Calculations on BaWSe4 (barium tungsten selenide) [I4_1/amd] with DFT-r2SCAN (remark: without LO-TO splitting) yield an ω_max(Γ) of 321 1/cm.
With DFT-r2SCAN, we obtain for inverse Heusler Mn2NiSn (remark: not the ground state; doubtful: the result may have an error that comes from the set-up or the analysis; without LO-TO splitting) an ω_max(Γ) of 236 1/cm.
Calculations on cesium hydrosulfide (CsHS) [P2_1/m] with BEEF-vdW (remark: without LO-TO splitting) yield an ω_max(Γ) of 2620 1/cm.
Calculations on Bi2Sb2SSeTe4 [Cm] (+2% uniaxial strain along [001]) with rVV10 (remark: without LO-TO splitting) yield an ω_max(Γ) of 190 1/cm.
Calculations on Cd6S3Se2Te [P3m1] with MACE-MPA-0 (machine-learned potential) (remark: without LO-TO splitting) yield an ω_max(Γ) of 262 1/cm.
Calculations on NbAsS [Immm] (-1.5% uniaxial strain along [001]) with DFT-r2SCAN (remark: without LO-TO splitting) yield an ω_max(Γ) of 312 1/cm.
Calculations on ZnSnPAs [I2_12_12_1] with PET-MAD-S 1.6 (machine-learned potential) (remark: without LO-TO splitting) yield an ω_max(Γ) of 320 1/cm.
Calculations on MoSSe [P3m1] with r²SCAN+D3(BJ) (remark: without LO-TO splitting) yield an ω_max(Γ) of 463 1/cm. When MoSSe (P3m1) is measured, the highest zone-centre phonon is 442 cm⁻¹ (film, 1 layer, 10 K, Raman).
With DFT-r2SCAN, we obtain for Ga2Al2PAs3 [P3m1] (remark: without LO-TO splitting) an ω_max(Γ) of 431 1/cm.
With SevenNet-0 (machine-learned potential), we obtain for KLaZr2O6 [P4/mmm] (remark: without LO-TO splitting) an ω_max(Γ) of 743 1/cm.
Calculations on rhombohedral bismuth telluride [R-3m] with DFT (LDA) (remark: without LO-TO splitting) yield an ω_max(Γ) of 141 1/cm. Experimentally, it has a highest zone-centre phonon of 137.6 cm⁻¹ (4 K, Raman scattering).
Calculations on Ca4O3F2 [C2/m] with PET-OMAD-S (machine-learned potential) (remark: without LO-TO splitting) yield an ω_max(Γ) of 466 1/cm.
Calculations on Ni2SnSb (nickel tin antimonide) [R-3m] (on the lattice of Au2SnSb) with DFT-HSE06 (remark: without LO-TO splitting) yield an ω_max(Γ) of 267 1/cm.
With DFT-HSE06, we obtain for ZrGeSb [P4/nmm] (+2% uniaxial strain along [001]) (remark: without LO-TO splitting) an ω_max(Γ) of 209 1/cm.
With DFT-PBEsol, we obtain for BaMnGe (barium manganese germanide) [P4/nmm] (-3% biaxial strain in the (100) plane) (remark: doubtful: this method may have relaxed the cell to another structure than the given one; without LO-TO splitting) an ω_max(Γ) of 282 1/cm.
Calculations on FrCsAgGaCl6 [F-43m] with DFT-r2SCAN (remark: without LO-TO splitting) yield an ω_max(Γ) of 278 1/cm.